Simulation summary

PET-OMAD-S (machine-learned potential) predicts that ruthenium monosilicide (RuSi) in Pnma (remark: without LO-TO splitting) has a highest Γ-point phonon frequency of 440 cm-1.
MACE-MPA-0 (machine-learned potential) gives RbK2LaI6 (rubidium potassium lanthanum iodide) in R3 (remark: without LO-TO splitting) a highest Γ-point phonon frequency of 117 cm-1.
PBEsol predicts that Na5CuSb2 (sodium copper antimonide) in R-3m (remark: without LO-TO splitting) has a highest Γ-point phonon frequency of 260 cm-1.
r2SCAN predicts that ordered Cd0.6Mg0.4S0.2Te0.8 in Imm2 (remark: without LO-TO splitting) has a highest Γ-point phonon frequency of 289 cm-1.
r2SCAN predicts that GaAl6P4As3 in R3m (remark: without LO-TO splitting) has a highest Γ-point phonon frequency of 471 cm-1.
r2SCAN gives zircon-type BTaO4 (remark: without LO-TO splitting) a highest Γ-point phonon frequency of 1002 cm-1.
PBEsol gives PbGe3O8 in P2/m (remark: without LO-TO splitting) a highest Γ-point phonon frequency of 782 cm-1.
r2SCAN+D3(BJ) predicts that TiSn2S3Se3 in P3m1 (remark: without LO-TO splitting) has a highest Γ-point phonon frequency of 345 cm-1.
MACE-MPA-0 (machine-learned potential) predicts that 2H-copper aluminum oxide in P63/mmc ((10-10) biaxial strain, ε = +1.6%) (remark: without LO-TO splitting) has a highest Γ-point phonon frequency of 718 cm-1. In experiments on unstrained CuAlO2 (delafossite, R-3m), the highest zone-centre phonon is 767 cm⁻¹ (powder, Raman spectroscopy).
PBEsol predicts that AgCu5 in P4/mmm (+1.5% uniaxial strain along [110]) (remark: without LO-TO splitting) has a highest Γ-point phonon frequency of 251 cm-1.
HSE06 gives LaCu2Si (lanthanum copper silicide) in R-3m (remark: without LO-TO splitting) a highest Γ-point phonon frequency of 315 cm-1.
HISS gives C15 NbCr2 in Fd-3m (+1.5% biaxial strain in the (001) plane) (remark: without LO-TO splitting) a highest Γ-point phonon frequency of 469 cm-1.
r2SCAN gives the Ta-Mo compound TaMo3 in Immm (under +1.5% shear between [010] and [001]) (remark: without LO-TO splitting) a highest Γ-point phonon frequency of 262 cm-1.
HISS gives ordered Mg0.25Cd0.25Zn0.5Se0.5S0.5 in C2 ((001) biaxial strain, ε = -2.25%) (remark: without LO-TO splitting) a highest Γ-point phonon frequency of 375 cm-1.
HSE06 gives ordered Hf0.5Zr1.5Pd in P4mm (remark: without LO-TO splitting) a highest Γ-point phonon frequency of 224 cm-1.
optB88-vdW predicts that the La-In-Al compound LaIn2Al in P4/mmm (remark: without LO-TO splitting) has a highest Γ-point phonon frequency of 188 cm-1.
SevenNet-0 (machine-learned potential) gives Mn2Ge (manganese germanide) in P63/mmc ((0001) biaxial strain, ε = -0.5%) (remark: without LO-TO splitting) a highest Γ-point phonon frequency of 235 cm-1.
PBEsol gives ordered Rh2NiAl0.5In2.5 in I4/mmm (keeping the Co4Ni2AlIn5 lattice) (remark: without LO-TO splitting) a highest Γ-point phonon frequency of 309 cm-1.
PBEsol gives wurtzite GaN in P63mc (+3% biaxial strain in the (11-20) plane) (remark: without LO-TO splitting) a highest Γ-point phonon frequency of 631 cm-1. Experimentally, unstrained GaN (P63mc) has a highest zone-centre phonon of 692 cm⁻¹ (300 K, inelastic x-ray scattering).
LDA gives CsTlSnCl5Br in Imm2 (remark: without LO-TO splitting) a highest Γ-point phonon frequency of 293 cm-1.
PET-OMAD-S (machine-learned potential) gives KIrS2 (potassium iridium sulfide) in P63/mmc (remark: without LO-TO splitting) a highest Γ-point phonon frequency of 341 cm-1.
PBEsol gives ordered HgS0.2Se0.8 in R3m (remark: without LO-TO splitting) a highest Γ-point phonon frequency of 246 cm-1.
PET-OMat-S (machine-learned potential) gives Zr2MoSi6 (zirconium molybdenum silicide) in C222 (remark: without LO-TO splitting) a highest Γ-point phonon frequency of 383 cm-1.
PBEsol gives ordered Sn0.5Ge0.5S0.25Te0.75 in R3m ((0001) biaxial strain, ε = +1.5%) (remark: without LO-TO splitting) a highest Γ-point phonon frequency of 195 cm-1.